Simulation summary

monoclinic Ir₂Co [C2/m, monoclinic] by GGA-PBEsol -> unit-cell parameter a 9.624 Å, b 2.679 Å, unit cell dimension c 6.229 Å, β angle of the conventional unit cell 104.9 deg
orthorhombic CPb₃ [Pmmn, orthorhombic] by r²SCAN -> unit-cell parameter a 3.658 Å, b 8.412 Å, unit cell dimension c 7.549 Å, crystallographic density Dx 9.058 g/cm^3, average nearest-neighbor distance 2.289 Å, nearest-neighbor distance averaged over Pb atoms 2.292 Å
wolframite NiWO₄, As_W, 25% As by r²SCAN (remark: not the ground state) -> unit-cell parameter a 4.520 Å, b 5.582 Å, unit cell dimension c 4.862 Å, avg. dopant–NN distance (6 neighbors) 1.872 Å, per-atom volume change ΔV/V0 -3.560 %
cubic Mn₄N [Pm3̄m, cubic], Bi_Mn (12-fold site), 6.25% Bi by GGA-PBEsol (remark: doubtful) -> unit-cell parameter a 3.729 Å, avg. dopant–NN distance (12 neighbors) 2.767 Å, per-atom volume change ΔV/V0 3.613 %
trigonal HfZrS₂Se₂ [P3m1, trigonal], I_Se (site 4 of 4), 1 in 16 by r2SCAN+D3(BJ) -> unit-cell parameter a 3.711 Å, unit cell dimension c 24.31 Å, avg. dopant–NN distance (3 neighbors) 2.960 Å, per-atom volume change ΔV/V0 0.746 %
monoclinic Cr₅Te₆Se₂ [C2/m, monoclinic], vanadium atom occupying a Cr lattice site (next to 1 Cr, 1 Se and 5 Te), 1 in 10 by r²SCAN -> unit-cell parameter a 12.40 Å, b 7.801 Å, unit cell dimension c 8.982 Å, avg. dopant–NN distance (7 neighbors) 2.793 Å, per-atom volume change ΔV/V0 -0.172 %
orthorhombic GaAl₃P₂As₂ [Cmm2, orthorhombic], Ge_Ga, 1 in 4 by r²SCAN -> unit-cell parameter a 7.874 Å, b 7.914 Å, unit cell dimension c 5.583 Å, avg. dopant–NN distance (4 neighbors) 2.466 Å, per-atom volume change ΔV/V0 0.501 %
orthorhombic La₂Pd₄GeAs₃ [C222, orthorhombic] by r²SCAN -> unit-cell parameter a 6.210 Å, b 6.219 Å, unit cell dimension c 10.14 Å
monoclinic PtAu₃In₂ [C2/m, monoclinic] by GGA-PBEsol -> unit-cell parameter a 13.38 Å, b 3.380 Å, unit cell dimension c 10.54 Å
Sr₂ZnO₂I₂, S_O in a sheet, 1 in 8 by r²SCAN -> unit-cell parameter a 4.214 Å, height difference Δz between the highest and lowest atoms 6.767 Å, avg. dopant–NN distance (2 neighbors) 2.270 Å, areal strain based on area per atom 4.301 %
tetragonal TiCuAl₄ [I4/mmm, tetragonal], Zr_Ti, 1 in 4 by r²SCAN -> unit-cell parameter a 6.423 Å, unit cell dimension c 5.529 Å, avg. dopant–NN distance (10 neighbors) 2.735 Å, per-atom volume change ΔV/V0 2.993 %
V₂AlC MAX phase, Ge_C, 1 in 8 by r²SCAN -> unit-cell parameter a 2.935 Å, unit cell dimension c 13.21 Å, avg. dopant–NN distance (6 neighbors) 2.244 Å, per-atom volume change ΔV/V0 4.351 %
monoclinic MgZnSi₂O₆ [C2/c, monoclinic], Al_Zn, 1 in 4 by r²SCAN -> unit-cell parameter a 9.682 Å, b 9.136 Å, unit cell dimension c 5.302 Å, avg. dopant–NN distance (4 neighbors) 1.799 Å, per-atom volume change ΔV/V0 0.779 %
cubic CaCu₆O₈ [Fm3̄m, cubic] by r²SCAN -> unit-cell parameter a 9.148 Å
ordered ZrS₁.₅Se₀.₅, Cl_S (site 1 of 3) in a sheet, 1 in 18 by r²SCAN -> unit-cell parameter a 3.710 Å, b 6.432 Å, height difference Δz between the highest and lowest atoms 3.137 Å, avg. dopant–NN distance (3 neighbors) 2.731 Å, areal strain based on area per atom -0.494 %
MgVF6 [R-3], S substituting for F, 1 in 24 by r²SCAN -> unit-cell parameter a 5.165 Å, unit cell dimension c 13.45 Å, avg. dopant–NN distance (2 neighbors) 2.285 Å, per-atom volume change ΔV/V0 3.456 %
trigonal Sr₉Sn₃O₂ [P3̄m1, trigonal], Bi_Sn (site 2 of 2), 1 in 6 by r²SCAN -> unit-cell parameter a 7.387 Å, unit cell dimension c 9.065 Å, avg. dopant–NN distance (12 neighbors) 3.727 Å, per-atom volume change ΔV/V0 0.121 %
tetragonal TbAgTe₂ [P4̄2₁m, tetragonal] by GGA-PBEsol (remark: not the ground state) -> unit-cell parameter a 6.943 Å, unit cell dimension c 4.713 Å, crystallographic density Dx 7.631 g/cm^3, average nearest-neighbor distance 2.889 Å, shortest nearest-neighbor distance 2.862 Å
orthorhombic Ti₃NSe [Cmcm, orthorhombic] by r²SCAN -> unit-cell parameter a 3.244 Å, b 10.58 Å, unit cell dimension c 7.811 Å
orthorhombic ordered Ga₀.₃₇₅Al₀.₆₂₅P [Amm2, orthorhombic], Si_P (site 5 of 6), 1 in 16 by r²SCAN -> unit-cell parameter a 3.855 Å, b 7.727 Å, unit cell dimension c 22.11 Å, avg. dopant–NN distance (4 neighbors) 2.404 Å, per-atom volume change ΔV/V0 0.600 %
orthorhombic TiNi₂Cu [Pmmn, orthorhombic] by r²SCAN -> unit-cell parameter a 4.193 Å, b 5.132 Å, unit cell dimension c 4.385 Å; vs measured: a = 5.067, b = 4.216, c = 4.495 Å (on the paper's own axes)
tetragonal PdNiGe [P4/nmm, tetragonal], Bi_Pd, 1 in 8 by r²SCAN -> unit-cell parameter a 3.727 Å, unit cell dimension c 6.166 Å, avg. dopant–NN distance (13 neighbors) 2.988 Å, per-atom volume change ΔV/V0 5.764 %
cubic ZrMnRh₂ [Fm3̄m, cubic] by GGA-PBEsol -> unit-cell parameter a 6.268 Å, crystallographic density Dx 9.492 g/cm^3, average nearest-neighbor distance 2.714 Å, shortest nearest-neighbor distance 2.714 Å
orthorhombic CdHgOSe [Pca2₁, orthorhombic], Au_Hg, 1 in 8 by GGA-PBEsol -> unit-cell parameter a 6.645 Å, b 7.924 Å, unit cell dimension c 6.361 Å, average nearest-neighbor distance at the doped site 2.111 Å, per-atom volume change ΔV/V0 -0.993 %
monoclinic Cd₇S₃SeTe₃ [Cm, monoclinic], I_Te (site 1 of 3), 1 in 9 by r²SCAN -> unit-cell parameter a 7.612 Å, b 4.393 Å, unit cell dimension c 25.40 Å, avg. dopant–NN distance (4 neighbors) 3.050 Å, per-atom volume change ΔV/V0 1.031 %
cubic Y₂O₃, Cd_Y (site 1 of 2), 1 in 16 by r²SCAN -> unit-cell parameter a 10.61 Å, avg. dopant–NN distance (6 neighbors) 2.315 Å, per-atom volume change ΔV/V0 -0.064 %
PtNiCu2 [I-4m2], Co substituting for Cu (site 1 of 2), 25% Co by GGA-PBEsol -> unit-cell parameter a 3.639 Å, unit cell dimension c 7.249 Å, avg. dopant–NN distance (12 neighbors) 2.568 Å, per-atom volume change ΔV/V0 -0.802 %
Bi3SbS3Te3 [Cm] by r2SCAN+D3(BJ) -> unit-cell parameter a 7.223 Å, b 4.170 Å, unit cell dimension c 19.85 Å
Sc2RuBi [P4/mmm] by r²SCAN -> unit-cell parameter a 3.264 Å, unit cell dimension c 7.956 Å, crystallographic density Dx 7.837 g/cm^3, average nearest-neighbor distance 2.894 Å, shortest nearest-neighbor distance 2.771 Å
Cd2HgSe2Te [Cm] by r²SCAN -> unit-cell parameter a 16.45 Å, b 4.451 Å, unit cell dimension c 10.57 Å
tetragonal Cu₂ZnSnS₄ [I4̄, tetragonal], Ag_Sn, 1 in 4 by r²SCAN -> unit-cell parameter a 5.408 Å, unit cell dimension c 10.77 Å, avg. dopant–NN distance (4 neighbors) 2.459 Å, per-atom volume change ΔV/V0 -0.665 %
Mg4Zn3O7 [R-3m], In substituting for Zn (site 1 of 2), 16.7% In by r²SCAN -> unit-cell parameter a 3.010 Å, unit cell dimension c 52.30 Å, avg. dopant–NN distance (6 neighbors) 2.410 Å, per-atom volume change ΔV/V0 3.174 %